Computed values

When unstrained CdTeMoO6 (tetragonal, P-421m) is measured, the band gap is 3.59 eV. At the HSE06@PBE level, CdTeMoO6 [No. 113] (+2.4% biaxial strain in the (001) plane) shows a computed direct band gap of 4.758 eV.
At the GW (G0W0@PBE) level, GeSiO4 [Cmmm] (-1% biaxial strain in the (100) plane) shows a computed direct band gap of 5.884 eV.
At the GW (G0W0@PBE) level, lead titanium oxide [No. 221] (on the lattice of PbZrO3) shows a computed direct band gap of 2.687 eV.
At the LDA level, KInP2S7 [No. 5] (-1.5% biaxial strain in the (001) plane) shows a computed direct band gap of 1.888 eV.
In experiments on unstrained Sb2Se3 (orthorhombic, Pnma), the smallest direct gap is 1.17 eV (298 K). According to revTPSS, Sb2Se3 [Pnma] (+2% biaxial strain in the (100) plane) has a computed direct band gap of 0.913 eV.
According to LDA, BaPbZr2O6 (barium lead zirconium oxide) [No. 25] (+1% uniaxial strain along [010], other dimensions held) has a computed direct band gap of 3.411 eV.
Experiment gives NaBr (NaCl structure, Fm-3m) at ambient pressure a band gap of 7.5 eV. At the PBE0@PBE level, rock-salt NaBr [Fm-3m] (at 3 GPa) shows a computed direct band gap of 6.477 eV.
When In0.5Ga0.5N (alloy, wurtzite, P63mc) is measured, the band gap is 1.75 eV (film, 295 K, optical absorption). According to HSE06, InGaN2 (indium gallium nitride) [No. 156] has a computed direct band gap of 1.089 eV.
According to HSE06@PBE, Cs4ZnPAs [No. 160] has a computed direct band gap of 1.703 eV.
Experimentally, MgZn2O3 (alloy, P63mc) has a band gap of 3.99 eV (film, optical transmission). According to HSE06@PBE, MgZn2O3 (magnesium zinc oxide) [No. 36] has a computed direct band gap of 3.205 eV.
At the GW (G0W0@PBE) level, SnGeO2 [P4mm] shows a computed direct band gap of 2.614 eV.
Experiment gives unstrained MgTe (β, wurtzite, P63mc) a band gap of 3.49 eV (direct). At the HSE06@PBE level, wurtzite magnesium telluride (+3% uniaxial strain along [1-100]) shows a computed direct band gap of 3.164 eV.
Measurements on LaHfNO2 (Pnma) find a band gap of 3.35 eV. At the HSE06@PBE level, LaHfNO2 [No. 51] shows a computed direct band gap of 2.500 eV.
In the lab, LiInTe2 (tetragonal, I-42d) shows a band gap of 1.5 eV (direct). At the HSE06 level, lithium indium telluride [No. 160] shows a computed direct band gap of 0.649 eV.
According to GW (G0W0@PBE), InAlSb2 [P3m1] (+1% uniaxial strain along [11-20]) has a computed direct band gap of 0.874 eV.
According to HSE06, HfSnS3Se [P3m1] has a computed direct band gap of 2.295 eV.
At the HSE06@PBE level, Mg2PbZrO6 [Fm-3m] shows a computed direct band gap of 2.152 eV.
Experiment gives BaTiO3 (tetragonal, P4mm) a smallest direct gap of 3.13 eV (single crystal, 298 K, from k^2 extrapolation, optical absorption edge). At the GW (G0W0@PBE) level, rhombohedral barium titanium oxide shows a computed direct band gap of 4.747 eV.
According to PBEsol, BaSrZr2O6 (barium strontium zirconium oxide) [No. 44] has a computed direct band gap of 3.482 eV.
Experiment gives unstrained CdF2 (Fm-3m) a smallest direct gap of 8.7 eV. According to AM05, fluorite CdF2 [Fm-3m] (-1% biaxial strain in the (111) plane) has a computed direct band gap of 3.394 eV.
Measurements on NaVO3 (C2/c) find a band gap of 3.1 eV (powder, 295 K, diffuse reflectance). At the PBE level, α-NaVO3 [C2/c] shows a computed direct band gap of 3.192 eV.
According to optB88-vdW, Pb2TiSnO6 (lead titanium tin oxide) [No. 25] has a computed direct band gap of 1.903 eV.
Experimentally, GaAlO3 (alloy, R-3c) has a band gap of 6.45 eV (film, XPS energy-loss onset). According to PBE+D3(BJ), GaAlO3 (gallium aluminum oxide) [No. 161] (+2.4% uniaxial strain along [0001]) has a computed direct band gap of 3.883 eV.
At the HSE06 level, PbSc2TiO6 (lead scandium titanium oxide) [No. 155] (at 9 GPa) shows a computed direct band gap of 2.806 eV.
According to HSE06@PBE, Sn2OH2 [No. 12] (+0.75% biaxial strain in the (010) plane) has a computed direct band gap of 0.767 eV.
According to PBEsol, Ba2OS [No. 166] has a computed direct band gap of 1.983 eV.
According to RPBE+D3(BJ), Ga4SeS3 [No. 156] (-2.4% biaxial strain in the (0001) plane, other dimensions held) has a computed direct band gap of 1.944 eV.
According to PBEsol+D3(BJ), Ge3Si3N8 [C2] has a computed direct band gap of 3.046 eV.
At the LDA level, MgZnSi2N4 [No. 4] (-1.5% uniaxial strain along [001]) shows a computed direct band gap of 3.939 eV.
At the RPBE+D3 level, sodium peroxide [No. 189] (-0.8% biaxial strain in the (11-20) plane) shows a computed direct band gap of 2.425 eV.
According to HSE06, Ba2ZrTiO6 (barium zirconium titanium oxide) [No. 25] has a computed direct band gap of 4.272 eV.
In experiments on Sb2O3 (Pccn), the optical gap is 3.32 eV (taking the transition as direct, at an unstated temperature, by diffuse reflectance, on a powder). At the revTPSS level, Sb2O3 [P-3m1] shows a computed direct band gap of 0.618 eV.